Simulation summary

HSE06@PBE predicts that In<sub>2</sub>BN<sub>3</sub> (No. 186) has a calculated VBM–CBM gap of 1.33 eV. GGA-PBE gives Mn6FeNi7 (P4/mmm) (-1.5% biaxial strain in the (001) plane) a calculated VBM–CBM gap of 0.00 eV. HSE predicts that rock salt PbTe (No. 225) has a calculated VBM–CBM gap of 1.08 eV. In experiments on it, the band gap is 0.31 eV (cubic, 298 K). WC gives rutile MgF<sub>2</sub> (uniaxial [100] strain of -3%) a calculated VBM–CBM gap of 6.79 eV. Experiment gives unstrained MgF2 (P42/mnm) a band gap of 12.4 eV (reflectance). GGA-PBE gives Ga<sub>4</sub>Al<sub>4</sub>N<sub>7</sub>As (No. 6) (uniaxial [100] strain of +0.8%) a calculated VBM–CBM gap of 0.00 eV. vdW-DF predicts that cubic perovskite SrZrO<sub>3</sub> has a calculated VBM–CBM gap of 3.25 eV. r2SCAN+D3(BJ) gives SnO (No. 31) (strained +3.6% in shear between [001] and [100]) a calculated VBM–CBM gap of 1.58 eV. As measured, unstrained SnO (P4/nmm) has a band gap of 0.7 eV. HSE03 predicts that Sr<sub>6</sub>SiGeO<sub>2</sub> (No. 51) has a calculated VBM–CBM gap of 0.53 eV. GGA-PBEsol predicts that CdAl<sub>2</sub>O<sub>4</sub> (No. 160) (at the lattice parameters of CdGa<sub>2</sub>O<sub>4</sub>) has a calculated VBM–CBM gap of 1.70 eV. revPBE gives wurtzite CdSe a calculated VBM–CBM gap of 0.69 eV. Experiment gives it a band gap of 1.75 eV (wurtzite, 298 K). PBE0 predicts that Mg3Cd3P4 (P-42m) has a calculated VBM–CBM gap of 1.94 eV. r²SCAN predicts that CsBi (P21/c) has a calculated VBM–CBM gap of 0.49 eV.